NiAuTe4 (P2/m), neutral point defect V_Te (4-fold site), 24 atoms/cell by r²SCAN → DOS within ~0.4 eV of EF 0.486 states/eV per atom
Cu6V2S4TeSe3 (Cm) by r²SCAN → mh* (harmonic average over directions) 0.575 m₀, alloy formation enthalpy from the Cmm2 parent compounds Cu3VS2Te2 and Cu3VS2Se2 0.323 meV per atom
Cd6S5Se (C222), neutral point defect V_Cd (next to 4 S), relative to the pure elements, supercell of 24 atoms by HSE06 (remark: doubtful: it includes the strain energy of another functional's geometry) → defect formation energy 4.9 eV
LaCN2F, (110)-oriented film, thickness ≈ 13 Å, indices referred to the ordered cell, Cl substituted for the outermost F by HSEsol → EA 2.9 eV
ordered Sr2.5Ca0.5Zn2(110) surface (P4/mmm), 8.2 Å thick film by LDA → DOS within ~0.2 eV of EF 0.822 states/eV per atom
WMo5N6 (R32), neutral point defect V_Mo (site 1 of 3), 48 atoms/cell by PBEsol → DOS within ~0.4 eV of EF 0.488 states/eV per atom
Cs2PdBi2(010) surface (Cmcm), 15.1 Å thick film by r2SCAN+D3(BJ) → surface energy per unit area 0.2 J m⁻²
zirconium molybdate (C2/m), point defect Hf_Zr, 1/4 substitution by rVV10 (remark: doubtful: the cells may differ in a second way, such as a distortion that only some of them made, so their differences needn't come from the stated change) → substitution energy 0.0 eV
PdInF6 (C2/m) by SG4 (remark: doubtful: a missing or small moment may come from starting with too little spin, or none) → DOS within ~0.4 eV of EF 0.431 states/eV per atom
MgZr2Ir3 (P4/mmm), point defect Ru_Ir (next to 6 Ir, 4 Mg and 4 Zr), 1/12 substitution by r²SCAN → DOS within ~0.4 eV of EF 0.450 states/eV per atom
HfTaSi(100) surface (P4/nmm), 5.7 Å thick film by rev-vdW-DF2 → electron work function 4.4 eV
TaW3S2Se6 (P-6m2), point defect P_Se (site 1 of 3), 1/18 substitution by HSE06+D3(BJ) → DOS within ~0.4 eV of EF 0.135 states/eV per atom
Ti2Mo2N3 (I4/mmm), (100) surface, 8.4 Å film by HSE06 → electron work function 3.2 eV
Rh4CoGa5(110) surface (P4/mmm), 8.4 Å thick film by PBEsol → nearest-neighbor distance averaged over all atoms 2.504 Å, slab thickness d between the centres of the outermost atoms 6.609 Å, shortest interatomic contact 2.368 Å
fcc copper by TM → DOS within ~0.4 eV of EF 0.298 states/eV per atom
Hf5NbRu4 (P4/mmm) by PBEsol (remark: without LO-TO splitting) → highest phonon wavenumber at q = 0 (without LO–TO splitting) 216 cm-1
NbRhCu4 (F-43m), vanadium substitutional on Nb, 1/4 substitution by r²SCAN → substitution energy 1.0 eV
V8GaC4 (P-1), neutral point defect Vac_V (site 2 of 4), 26 atoms/cell by r2SCAN-L → DOS within ~0.4 eV of EF 0.660 states/eV per atom
Co4FeNi3 (P-6m2) by SevenNet-l3i5 (machine-learned potential) → elastic stiffness coefficient c44 65.47 GPa, maximum zone-centre phonon frequency ω_max of the modelled cell 296.9 cm-1, alloy formation enthalpy from the P-6m2 parent compounds CoNi and CoFe 4.852 meV per atom, Poisson's ratio (Voigt–Reuss–Hill average) 0.326, longitudinal sound speed in the polycrystalline material 5.672 km s⁻¹, polycrystalline transverse sound velocity 2.881 km s⁻¹
Ga7P4As3 (Cm), point defect Si_Ga (site 7 of 7), 1/14 substitution by r²SCAN (remark: doubtful) → substitution energy 1.7 eV
cubic cadmium telluride, point defect Pb_Cd, 1/16 substitution by SevenNet-l3i5 (machine-learned potential) → substitution energy 0.6 eV
Sc4InN5 (R-3m), neutral Sc vacancy (site 1 of 2), 30-atom cell by PBE0 (remark: doubtful) → total spin moment ms of the cell 0.500 Bohr magnetons, largest local magnetic moment (spin contribution) 0.105 Bohr magnetons
B-tantalum pentoxide, neutral point defect O_i, Ta-rich environment, 28 atoms per supercell by optB86b-vdW (remark: doubtful: it includes the strain energy of another functional's geometry) → defect formation energy 5.7 eV
n = 2 Ruddlesden–Popper Sr3Ti2O7 by PBEsol → calculated maximum bandgap in the neighbourhood of the Fermi energy 1.927 eV, calculated HOMO-LUMO gap 1.927 eV; vs measured: optical gap 3.22 eV (taken as an indirect gap, at an unstated temperature, by photocurrent spectroscopy)